DFT results

ordered AlTe$_{0.5}$Se$_{0.5}$ [R3m], atomically thin sheet, 4 layers; PBE+D3(BJ) (remark: doubtful); valence band maximum below the vacuum level 5.3 eV
ordered Si$_{0.5}$Ge$_{0.5}$O$_2$ (100) surface [P2$_1$], 4.4 Å film; GGA-PBE; valence band maximum below the vacuum level 8.3 eV
ordered Ga$_{0.75}$Al$_{0.25}$As (11$\bar{2}$0) surface [R3m], 6.0 Å film; GGA-PBEsol; valence band maximum below the vacuum level 5.1 eV
cubic SnTe (001) surface, 15.7 Å film; r2SCAN meta-GGA (remark: doubtful: the k-points may have missed a band edge, or a crossing of bands); valence band maximum below the vacuum level 4.2 eV
tungstenite (WS$_2$) [P6$_3$/mmc], atomically thin sheet, 1 layer; r2SCAN meta-GGA; valence band maximum below the vacuum level 5.9 eV [experimental value: WS2 (R3m): ionisation energy 5.74 eV (film, 1 layer)]
ordered In$_{0.8}$Ga$_{0.2}$As (11$\bar{2}$0) surface [R3m], 4.2 Å film; r2SCAN meta-GGA; valence band maximum below the vacuum level 5.3 eV
ordered Ga$_{0.25}$Al$_{0.75}$As$_{0.75}$Sb$_{0.25}$ (010) surface [Cm], 10.2 Å film; PBE+D3(BJ); valence band maximum below the vacuum level 4.9 eV
Sr$_3$As$_4$ (010) surface [Fdd2], 13.3 Å film; PBE+D3; valence band maximum below the vacuum level 3.4 eV
Pd$_3$P$_2$S$_8$ [P$\bar{3}$m1], atomically thin sheet, 2 layers; DFT-LDA; valence band maximum below the vacuum level 6.3 eV
corundum-type In2O3 [R-3c], (0001) surface, 9.8 Å film; GGA-PBE; valence band maximum below the vacuum level 6.4 eV [experimental value: In2O3 (Ia-3): ionisation energy 8.15 eV]
ordered PbS$_{0.5}$Se$_{0.5}$ (11$\bar{2}$0) surface [R$\bar{3}$m], 4.3 Å film; HSE06 hybrid DFT; valence band maximum below the vacuum level 5.3 eV
SnBiSbTe$_4$ [R3m], atomically thin sheet, 2 layers; DFT-LDA; valence band maximum below the vacuum level 5.0 eV
BiI$_3$ [P$\bar{3}$1m], atomically thin sheet, 1 layer; PBE+D3(BJ); valence band maximum below the vacuum level 6.4 eV [experimental value: BiI3 (R-3): ionisation energy 6 eV (film, ultraviolet photoelectron spectroscopy)]
InGaS2 [R3m], sheet, 2 layers; PBE+D2 (remark: doubtful); valence band maximum below the vacuum level 5.7 eV
C, P at a substitutional site in a sheet, 1 in 32; WC; valence band maximum below the vacuum level 4.4 eV
orthorhombic perovskite CdSnO$_3$ (001) surface, 5.6 Å film; GGA-PBE; valence band maximum below the vacuum level 6.3 eV
V2O5 [Pmmn], (010) surface, 5.8 Å film; r2SCAN meta-GGA; valence band maximum below the vacuum level 6.5 eV
ordered In$_{0.75}$Ga$_{0.25}$Se [P2$_1$/m], atomically thin sheet, 2 layers; PBE+D3(BJ); valence band maximum below the vacuum level 5.6 eV
ordered Mg$_{0.5}$Zn$_{0.5}$O (11$\bar{2}$0) surface [P3m1], 4.9 Å film; GGA-PBEsol; valence band maximum below the vacuum level 5.7 eV
ordered InP$_{0.4}$As$_{0.2}$Sb$_{0.4}$ (010) surface [Cm], 8.7 Å film; PBE+D3(BJ); valence band maximum below the vacuum level 4.7 eV
In$_3$AlGa$_2$Se$_6$, atomically thin sheet; GGA-PBEsol (remark: doubtful); valence band maximum below the vacuum level 6.1 eV
Na2LiRh3O6 [C2/m], (010) surface, 14.1 Å film; revPBE; valence band maximum below the vacuum level 3.2 eV
monoclinic InSe [C2/m], atomically thin sheet, 2 layers; PBEsol+D3; valence band maximum below the vacuum level 5.5 eV
GaBNP [R3m], (11-20) surface, 4.8 Å film; PBE+D4; valence band maximum below the vacuum level 5.2 eV